Simulation summary

Calculations on MgCu2-type ScNi₂ with PBEsol yield a density of states within about 0.4 eV of the Fermi level of 0.806 states/eV per atom.
Calculations on C1 Mo3 P2 (#155) with PBEsol yield a density of states within about 0.4 eV of the Fermi level of 0.430 states/eV per atom.
With PW91, we obtain for the Pd3 Zn1(0001) surface (#194) (6.8 Å thick film) (remark: doubtful: it includes the strain energy of another functional's geometry) a surface energy of 1.21 J/m2.
With LDA, we obtain for the (10-11) surface of PbSb2O6-type SrSb2O6 (P-31m) (3.5 Å film) (remark: doubtful: it includes the strain energy of another functional's geometry) a surface energy of 1.14 J/m2.
Calculations on the Fe2 Pd1 Pt1(110) surface (#123) (7.7 Å thick film) with EAM (force field) yield a surface energy of 2.18 J/m2.
Calculations on a neutral missing Ge atom (site 5 of 9) in ordered Ge₀.₉Si₀.₁ (#160) (Si-rich limit, 40-atom supercell) with PBEsol yield a formation energy of 2.08 eV.
Calculations on CdMgZnO3 (Cm) with RPBE yield a formation energy of -1.63 eV/atom.
Calculations on Ge6 Si5 Sn1 (#156) with HSE06 yield a computed widest gap near the Fermi level of 0.343 eV and a computed gap between filled and empty levels of 0.343 eV.
With LDA, we obtain for a 2D sheet of α-GeSe (#62) (layer number N = 1) a computed smallest direct gap of 0.815 eV. Experimentally, GeSe (Pnma) has a smallest direct gap of 1.52 eV (nanostructure, 4 layers, diffuse reflectance).
With PBE, we obtain for SnGe3 (P63mc) a lattice constant a of 4.230 Å and a lattice constant c of 13.88 Å.
Calculations on the ordered SnSe₀.₅Te₀.₅(100) surface (#12) (7.1 Å thick film) with HSE06 (remark: doubtful: the step to a band edge, which was taken from another method's bands, may not hold here) yield a work function of 4.29 eV.
With PET-MAD-S 1.6 (machine-learned potential), we obtain for HfZr3NbC3N2 (Imm2) a formation energy of -1.38 eV/atom.
Calculations on CdZnTe2 (Cm) with SevenNet-0+D3(BJ) (machine-learned potential) yield a bulk modulus of 44 GPa.
Calculations on Cu2 Ru1 (#139) with PBE yield a density of states within about 0.2 eV of the Fermi level of 0.847 states/eV per atom.
With HSE06, we obtain for the Ge5 Si1(112̄0) surface (#156) (4.0 Å slab, dangling bonds saturated with H) a computed smallest direct gap of 2.800 eV.
With LDA, we obtain for the Be2 Ca1 Ge2(100) surface (#129) (7.9 Å thick film) a surface energy of 1.14 J/m2.
With HSE06@PBE, we obtain for BaPbZr2O6 (Pmm2) a computed widest gap near the Fermi level of 4.911 eV and a computed gap between filled and empty levels of 4.911 eV.
With AM05, we obtain for the ordered In₀.₅Ga₀.₅Sb(112̄0) surface (#156) (4.4 Å thick film) an ionization energy of 4.91 eV.
With r²SCAN+D4, we obtain for a neutral interstitial O atom in As1 Li1 N4 Na1 P1 (#82) (supercell of 32 atoms) a computed widest gap near the Fermi level of 3.330 eV and a computed gap between filled and empty levels of 3.330 eV.
With PBE+D3(BJ), we obtain for a sheet of 1T-HfS2 (P-3m1) (3 layers) a computed smallest direct gap of 1.924 eV.
Calculations on C2 N3 Ti5 (#12) with LDA (remark: doubtful: it includes the strain energy of another functional's geometry) yield a formation energy of -1.70 eV/atom.
Calculations on a neutral missing N atom (site 8 of 8) in N8 Ta1 W7 (#6) (supercell of 32 atoms) with PBEsol yield a density of states within about 0.4 eV of the Fermi level of 0.420 states/eV per atom.
Calculations on the (010) surface of Ba2PdO3 (Immm) (4.1 Å film) with PBE yield an ionization energy of 3.01 eV.
Calculations on the Mo2 Si6 W1(001) surface (#21) (6.6 Å thick film) with PBE (remark: doubtful: it includes the strain energy of another functional's geometry) yield a surface energy of 1.99 J/m2.
With PBE, we obtain for a 2D sheet of B1 N1 (+1.6% in-plane biaxial strain) an ionization energy of 5.87 eV.
Calculations on the Ba2 N1(112̄0) surface (#166) (7.9 Å thick film) with PBEsol yield a surface energy of 0.26 J/m2.
With PBEsol, we obtain for Al2 Bi1 O6 Sc1 (#146) an elastic constant C33 of 244.1 GPa, an elastic constant C44 of 89.50 GPa, a Poisson's ratio (Hill average) of 0.261, a longitudinal speed of sound in a polycrystal of 6.781 km/s, a transverse speed of sound in a polycrystal of 3.858 km/s and an elastic Debye temperature of 585.4 K.
Calculations on Si4 Ta1 Ti1 (#22) with PET-MAD-S 1.6 (machine-learned potential) yield a volume of 14.1 Å³/atom.
With SevenNet-l3i5+D3(BJ) (machine-learned potential), we obtain for the (100) surface of SnGeO4 (P-421m) (9.3 Å film) a surface energy of 1.21 J/m2.
Calculations on N8 Si3 Zr3 (#146) with PBEsol yield a static dielectric constant of 20.8.
With PET-MAD-S 1.6 (machine-learned potential), we obtain for ordered Cd₀.₈Hg₀.₂Te (#82) a formation energy of -0.51 eV/atom.
Calculations on the C1 N4 Si2(100) surface (#41) (8.3 Å thick film) with HSE06@PBE yield an ionization energy of 7.39 eV.